Calculated properties

BiScTe3 (P-1) | r2SCAN meta-GGA | calculated min. direct gap 1.222 eV
CuLaSe2 (P63/mmc) | DFT (PBEsol) | calculated min. direct gap 2.038 eV
Ba2MgSe2F2 (P-4m2) | r2SCAN meta-GGA | calculated min. direct gap 3.209 eV
C18H8N4S2 (C2/m) | PBE0 | calculated min. direct gap 2.429 eV
C14H14N4O4 (P-1) | HSE06+D3 | calculated min. direct gap 3.196 eV
CuGePS (R3m), sheared by +3% between the [0001] and [1-100] axes | HSE06 hybrid DFT (remark: doubtful) | calculated min. direct gap 0.636 eV
anatase titania | r2SCAN meta-GGA | calculated min. direct gap 2.876 eV; vs measured: smallest direct gap 3.98 eV (anatase, experiment quoted from earlier work)
CS2 (P42/mnm), at 1 GPa | r2SCAN+D3(BJ) | calculated min. direct gap 2.892 eV
Ba2InO3F (P4/nmm) | PBE0 | calculated min. direct gap 5.163 eV
YBa4SbS8 (Cmmm) | r2SCAN meta-GGA | calculated min. direct gap 0.753 eV
LiNbO3-type zinc metastannate, (11-20)-plane biaxial strain: +1.5%, cell clamped out of plane | PBE0 | calculated min. direct gap 3.575 eV; vs measured: unstrained ZnSnO3 (R3c): band gap 3.4 eV
Sr3Ta2O8 (R-3m), +2% uniaxial strain along [1-100], other dimensions held | HSE06@PBE | calculated min. direct gap 5.683 eV
GaAuS2 (P42/m) | PBEsol+D3(BJ) | calculated min. direct gap 3.221 eV
Ga4Se3S (Cm), +2.25% shear strain between [010] and [100] | rev-vdW-DF2 | calculated min. direct gap 0.840 eV
In4ZnP4Se (R3m) | r2SCAN50 (remark: doubtful: the k-mesh, or the interpolation on it, may be too coarse) | calculated min. direct gap 3.627 eV
Ga4AlNP4 (R3m), (0001)-plane biaxial strain: -4.5%, cell clamped out of plane | r2SCAN meta-GGA | calculated min. direct gap 0.444 eV